Compound; Symmetry; Case; Functional; Remark; Result; measured
HoPtSn; P-62m, No. 189; -; DFT (r2SCAN); -; phonon-limited resistivity at 300 K along the most conductive direction (r2SCAN) 18.89 μΩ-cm; -
CaCu5-type LaNi5; P6/mmm; (30-31) surface; DFT (r2SCAN); -; work function Φ 3.7 eV; LaNi5 (phase not stated): work function = 3.47 eV (1200 to 1450 K, thermionic, at maximum emission current, thermionic emission)
AgZnGaSe3; Cm, No. 8; temperature: 300; hybrid DFT (HSE06); -; BTE-predicted c-direction phonon thermal conductivity κ_ph at 300 K in HSE06 2.76 W/m·K; -
Cu6CrO8; Fm-3m, No. 225; -; r2SCAN+U; -; ΔH_f -0.9 eV/atom; -
CaSnI4; C2/m, No. 12; -; r2SCAN with the gap of HSE06, with independent particles; -; "thin-film extinction coefficient (k) at λ = 248 nm 1.30; film refractive index at 248 nm 2.66"; -
Sr4SiP4; P-43n; -; r2SCAN+rVV10; -; average volume per atom 27 A^3/atom; -
Cd2ZnSe3; Cc; -; r2SCAN+rVV10; -; ΔH_f -0.8 eV/atom; -
KTlSiSe3; C2/m, No. 12; -; r2SCAN+rVV10; -; "shear modulus 8 GPa; modulus of elasticity in tension 20 GPa"; -
NiGeO3; R-3, No. 148; -; Boltzmann equation in r2SCAN+U; -; "wave-like tunneling fraction of the lattice thermal conductivity at 300 K from the Boltzmann transport equation with r2SCAN+U 2.00 %; mean phonon Γ/ω at 300 K (r2SCAN+U BTE) 1.20 %"; -
chalcopyrite ZnSnAs2; -; -; AMSET without the carriers' screening of phonons (r2SCAN's bands fitted to HSE06's, with spin-orbit coupling); -; "thermoelectric power from AMSET for 10¹⁹ electrons/cm³ at 600 K -94 uV/K; 1/τ_POP (electrons, pure crystal, 600 K) 9.0 per ps; Fröhlich scattering fraction for electrons in the impurity-free crystal at 600 K 90 %"; -
CuInSnS4; Imma; -; DFT (r2SCAN); -; average volume per atom 21 A^3/atom; -
PdV2O6; P42/mnm, No. 136; -; r2SCAN+U; -; "ρ 5.57 g cm⁻³; energy relative to competing phases 84 meV/atom"; -
Na2MgTl; F-43m, No. 216; -; r2SCAN, for the best-conducting or the mean polarisation; above a zero of ε1 at 1.20 eV that is too damped to count; ħω_p of the lowest plasmon (most conductive polarisation or polarisation average) 9.27 eV; -
wolframite-type ScTaO4; -; -; HSE06 with spin-orbit coupling; -; "energy gap E_g from HSE06 with spin-orbit interaction 5.80 eV; HSE06 topological band gap 0.00 eV"; -
KNbO3; Pm-3m, No. 221; -; B3LYP; -; computed VBM–CBM gap 3.2 eV; -
cubic EuF2; -; temperature: 300; hybrid DFT (HSE06); without scattering by spins; "highest principal lattice thermal conductivity at 300 K from the Peierls–Boltzmann equation with the HSE06 hybrid functional 5.02 W/m·K; direction-averaged LTC in the isotopically pure limit at 300 K (phonon BTE at the HSE06 level) 5.03 W/m·K; a-axis lattice thermal conductivity at 300 K (BTE, HSE06) 5.02 W/m·K; lattice thermal conductivity κ_b at 300 K from HSE06 BTE calculations 5.02 W/m·K; BTE-predicted c-direction phonon thermal conductivity κ_ph at 300 K in HSE06 5.02 W/m·K"; -
Ni4AlGe3; R3, No. 146; -; DFT (r2SCAN); -; "net transport spin polarization along the majority-spin direction 0.00 %; lowest plasma frequency ω_p along any direction 2.59 eV; intraband plasma frequency maximised over crystal directions 3.19 eV; resistivity × mean free path (ρλ) 19.2 10⁻¹⁶ Ω m²; best-axis resistivity scaling figure of merit ρ_0 × λ 17.6 10⁻¹⁶ Ω m²; ρλ along the worst axis 23.3 10⁻¹⁶ Ω m²"; -
Ag2CdGeS4; I-4, No. 82; -; hybrid DFT (HSE06); -; computed VBM–CBM gap 1.9 eV; Ag2CdGeS4 (Pna21): optical gap = 2.32 eV (at an unstated temperature, by diffuse reflectance spectroscopy)
Na3Mg2SbS6; C2/m, No. 12; -; hybrid DFT (HSE06); -; magnetization M 0.0 μB/atom; -
TmMn2O5; Pbam; gap: HSE06, wavelength: 193, period: 100, width: 30, height: 100; Meep, on r2SCAN with the gap of HSE06; -; "wire-grid polarizer extinction ratio at 193 nm 28.5 dB; wire-grid transmittance T at λ = 193 nm 41 %"; -
LiGe2N3; Cmc21, No. 36; -; G0W0@r2SCAN (with r2SCAN's spin-orbit coupling added); -; "computed G0W0+SOC direct band gap 4.78 eV; computed ΔE_g (direct minus fundamental, SOC-corrected G0W0) 0.00 eV"; -
spinel Y2CdSe4; Fd-3m; -; r2SCAN+rVV10; -; "r2SCAN-BTE phonon thermal conductivity at 300 K, maximised over all directions 3.61 W/m·K; r²SCAN+vdW ratio κ_ph(50 nm grains)/κ_ph(bulk) at 300 K 43.3 %"; -
Cu2CdSiSe4; Pmn21; -; hybrid DFT (HSE06); -; magnetization M 0.0 μB/atom; -
BaSr11Al4O16F4; P422, No. 89; -; the Bethe-Salpeter equation for an X-ray absorption spectrum (on r2SCAN's bands); at one of F's 2 sites; X-ray absorption cross section at the first maximum of the fluorine K edge from the Bethe–Salpeter equation 2.38 Mb; -
ordered YSe0.2S0.8; I4/m, No. 87; -; DFT (r2SCAN); -; average volume per atom 22 A^3/atom; -
InBi2Te (210); P4/mmm, No. 123; -; r2SCAN+rVV10; -; surface energy 0.4 J/m²; -
BiSc(PO4)2; I-4m2, No. 119; temperature: 300, grain: 20, mass of: Sc, mass: 88.9; Boltzmann equation in r2SCAN, with Sc's mass set to 88.9; -; "share of κ_lat due to interband phonon tunnelling at 300 K (r2SCAN, Boltzmann equation, mass substitution on one element) 11.73 %; relative weight of four-phonon processes in the scattering of heat-conducting phonons at 300 K after changing the mass of one atomic species (r2SCAN Boltzmann transport) 10.0 %; phonon mean free path at 50% cumulative lattice thermal conductivity at 300 K (BTE, r2SCAN, one element's mass changed) 9.0 nm; a-axis lattice thermal conductivity κ_lat at 300 K with mass substitution on one element (r2SCAN, phonon BTE) 2.64 W/m·K; b-axis lattice thermal conductivity at 300 K (BTE, r2SCAN) with the atomic mass of one element changed 2.64 W/m·K; κ_L along c at 300 K (r2SCAN BTE, mass of one atomic species changed) 3.88 W/m·K"; -
Hg2PO3F; Ibam; -; r2SCAN+rVV10; -; average volume per atom 17 A^3/atom; volume = 17.48 Å³/atom (298 K, diffraction)
Au2InGaO4; P-3m1, No. 164; -; DFT (r2SCAN); -; ΔH_f -1.2 eV/atom; -
luzonite-type In0.75Ga0.25As; P-43m, No. 215; -; hybrid DFT (HSE06); -; computed minimum direct energy gap 0.58 eV; In0.75Ga0.25As (alloy, F-43m): band gap = 0.57 eV (13 K, photoluminescence)
pyrochlore Gd2Hf2O7; -; -; DFT (r2SCAN); -; "shear modulus 101 GPa; modulus of elasticity in tension 257 GPa"; -
La6FePb2; Fm-3m, No. 225; -; DFT (r2SCAN); -; average volume per atom 32 A^3/atom; -